crystal & space group & expt. & functional & result \\
\hline
rock-salt indium monophosphide & Fm-3m, No. 225 & InP (F-43m): volume = 25.27 Å³/atom (diffraction) & r²SCAN & mean atomic volume 20.8 Å³/atom \\
wurtzite indium monoantimonide & - & InSb (F-43m): Poisson's ratio = 0.298 (isotropic average of measured elastic constants), longitudinal speed of sound = 3.59 km/s (293 K), transverse speed of sound = 1.91 km/s (293 K), Debye temperature = 205 K (from elastic constants, ultrasonic elastic constants at low temperature); InSb (sphalerite, F-43m): Vickers hardness = 2.2 GPa (50 g load) & r²SCAN & second-order elastic constant C44 17.83 GPa; Poisson's ratio (Hill) 0.282; Vickers hardness predicted by an empirical model 3.319 GPa; isotropic aggregate VP 3.605 km/s; speed of sound (shear waves, polycrystal) 1.986 km/s; θD^el 201.0 K \\